Task: estimate the GGA-PBE result for hexagonal P₄O₁₀ (R3c, No. 161).
Answer: calculated direct band gap 5.71 eV

Q: What does SCAN give for L21 Ru₂TiSi?
A: The calculated direct band gap is 0.88 eV.

Q: What does HISS give for Cd₁₂Ge₁₇B₈O₅₈ (P4̄, No. 81) (r²SCAN-relaxed geometry)?
A: The calculated direct band gap is 5.03 eV.

Task: estimate the vdW-DF3-opt2 result for Th₃N₄ (R3̄m, No. 166).
Answer: calculated direct band gap 1.86 eV

Q: What does GGA-PBE give for Rb4Ge(P2S6)2 (C2/c)?
A: The calculated direct band gap is 2.19 eV.

Q: What does G0W0 from r2SCAN give for NaCl-type BaTe (at the r2SCAN+rVV10 geometry)?
A: The calculated direct band gap is 3.39 eV.

Task: estimate the G0W0 from r2SCAN result for defect chalcopyrite ZnGa2Se4 (I-4) (on the r2SCAN structure).
Answer: calculated direct band gap 2.93 eV
Experiment gives it a band gap of 2.47 eV (powder, 295 K, diffuse reflectance).

Task: estimate the HLE17 result for Ba₆BiB₃S₁₂ (P2₁/c, No. 14) (at the r2SCAN+rVV10 geometry).
Answer: calculated direct band gap 3.16 eV

Q: What does CAM-B3LYP give for gahnite (ZnAl₂O₄) (r²SCAN-relaxed geometry)?
A: The calculated direct band gap is 9.34 eV.

Task: estimate the HSE result for KGaSnSe₄ (I222, No. 23).
Answer: calculated direct band gap 2.84 eV
Experiment gives KGaSnSe4 (γ, cubic, Pa-3) a band gap of 2.1 eV.

Task: estimate the an optimally tuned hybrid result for ErBiW2O9 (Pnma) (on the r2SCAN structure) (remark: 4f levels left out).
Answer: calculated direct band gap 4.90 eV

Q: What does evGW0 give for olivine-type Mg₂GeSe₄ (r²SCAN-relaxed geometry)?
A: The calculated direct band gap is 3.34 eV.
In the lab, it shows a band gap of 2.02 eV (orthorhombic, single crystal).

Q: What does r2SCANh give for wolframite-type MgWO₄?
A: The calculated direct band gap is 4.77 eV.
In the lab, MgWO4 (P2/c) shows a band gap of 4.06 eV (wolframite, direct, optical absorption).

Task: estimate the GGA-PBE result for monoclinic NaSbS₂ (C2/c, No. 15).
Answer: calculated direct band gap 1.02 eV
As measured, NaSbS2 (alloy, Fm-3m) has a smallest direct gap of 2.0 eV (film, optical absorption).

Task: estimate the GLLB-SC result for Bi₂Hg₃S₂Cl₈ (C2/m, No. 12) (at the r2SCAN+rVV10 geometry).
Answer: calculated direct band gap 4.91 eV
In the lab, it shows a band gap of 3.26 eV (optical measurement).

Task: estimate the LC-ωPBE result for orthorhombic SrPbO₃ (Pnma, No. 62) (r²SCAN-relaxed geometry).
Answer: calculated direct band gap 5.83 eV
In experiments on it, the band gap is 1.76 eV (optical).